- trigonal V$_4$CdC$_2$ in #164: DFT (r2SCAN) net magnetization 0.0 μB per atom
- trigonal YOF: hybrid DFT (HSE06) calculated E$_g$^dir 6.64 eV; vs observed: band gap = 7.2 eV (powder)
- CsKYSc8Zr5N16 in P2/m: DFT (r2SCAN) E$_{hull}$ (compound itself excluded from the hull) 35 meV/atom, electronic DOS g(E$_F$) 0.06 per eV per atom
- cubic LiMgZrAl (111) in #216: DFT (r2SCAN) surface energy per unit area 1.1 J/m^2
- RbTl3Cl2F2 in R-3m: r²SCAN+rVV10 net magnetization 0.0 μB per atom
- hexagonal CaWN$_2$ (0001) in #194: r²SCAN+rVV10 surface energy per unit area 2.2 J/m^2
- orthorhombic MnHfO$_3$ in #32: r²SCAN+U max. atomic moment 4.23 μB, spontaneous magnetization 0.00 T, ferromagnetic stabilization energy relative to the lowest competing magnetic order -12 meV per magnetic atom
- triclinic K$_4$Ba$_8$SbAs$_3$O$_4$ in #1: r²SCAN+rVV10 theoretical density 4.70 g/cm^3, E$_{hull}$ (compound itself excluded from the hull) 21 meV/atom, cohesive energy 3.97 eV atom⁻¹
- hexagonal Nb$_3$C$_2$As (0001) in #194: DFT (r2SCAN) (remark: on (0001), with the saddle 0.53 eV below the gas) r²SCAN barrier height E$_b$ for dissociative chemisorption of gaseous H$_2$O 0.00 eV
- cubic ordered AlAs$_{0.25}$P$_{0.75}$ in #215: DFT (r2SCAN) formation energy -0.7 eV atom⁻¹
- orthorhombic RuOsSi$_4$ in #64: hybrid DFT (HSE06) calculated band-gap energy 1.2 eV
- YbCl2 in P-3m1: HSE06+D3 atomic volume 27 Å³/atom; vs observed: YbCl2 (Pbca): volume = 25.61 Å³/atom (diffraction)
- tetragonal AcRh$_2$Si$_2$ in #139: DFT (r2SCAN) atomic volume 19 Å³/atom
- cubic BaHgS$_2$ (100) in #205: r²SCAN+rVV10 surface energy per unit area 0.5 J/m^2
- monoclinic Na$_8$Mg$_9$Al$_6$SiP$_{16}$ in #8: the study of doping limits (r²SCAN, against HSE06's band edges) E$_C$ − E$_F$ at the n-type doping limit 0.93 eV, VBM-referenced Fermi energy at the hole-doping limit 0.78 eV, minimum of the electron and hole doping limits 0.78 eV
- orthorhombic BaY$_2$Te$_4$ in #62, neutral Te vacancy defect, Te-rich: r²SCAN+rVV10 E$_f$ 4.0 eV
- NiZn2 in P-62m: DFT (r2SCAN) atomic volume 12 Å³/atom
- triclinic CaCd$_{15}$Ge$_{15}$SiAs$_{32}$ in #1: HSEsol atomic volume 25 Å³/atom
- cubic Sc$_2$AgZn (110) in #225: DFT (r2SCAN) surface energy per unit area 1.3 J/m^2
- ThHfO4 in I41/a, (114) surface: DFT (r2SCAN) surface energy per unit area 1.3 J/m^2
- LiZnAsS4 in I-4, Ge on As's site: the study of a defect (r²SCAN+rVV10, along one configuration coordinate) room-temperature spectral width of the acceptor emission 0.45 eV, defect Huang-Rhys factor S 24.9
- tetragonal CsSc$_4$FeIrTe$_2$ in #123: DFT (r2SCAN) shear modulus of elasticity 24 GPa, modulus of elasticity 58 GPa
- Hf3Pb2C2 in R-3m: DFT (r2SCAN) atomic volume 19 Å³/atom
- trigonal Pt$_2$In$_3$ in #164: the RPA on formation and cohesion (on r²SCAN's orbitals) cohesive energy E$_{coh}$ from ACFDT-RPA 4.28 eV atom⁻¹
- BaMg2N2 in P-3m1: r²SCAN+rVV10 bulk modulus K 94 GPa
- PbSbTeSeI in R-3m: hybrid DFT (HSE06) calculated E$_g$^dir 0.80 eV
- Sc7GeN5 in P4mm, no spin: DFT (r2SCAN) formation energy -1.6 eV atom⁻¹
- Sr2EuBiO6 in P21/c: DFT (r2SCAN) (remark: the magnetic order is undecided) net magnetization 0.6 μB per atom
- tetragonal HfZrFe$_4$Si$_2$ (112) in #123, no spin: DFT (PBEsol) surface energy per unit area 2.4 J/m^2
- tetragonal WSi$_2$ in #139, elements: metals: DFT (r2SCAN) formation energy E$_f$ of the most favorable swap defect between two different elements 6.08 eV
- hexagonal Si$_3$AsN$_3$ in #186: hybrid DFT (HSE06) atomic volume 13 Å³/atom
- Dy5AsS5 in C2/m: hybrid DFT (HSE06) (remark: 4f levels left out) calculated band-gap energy 0.0 eV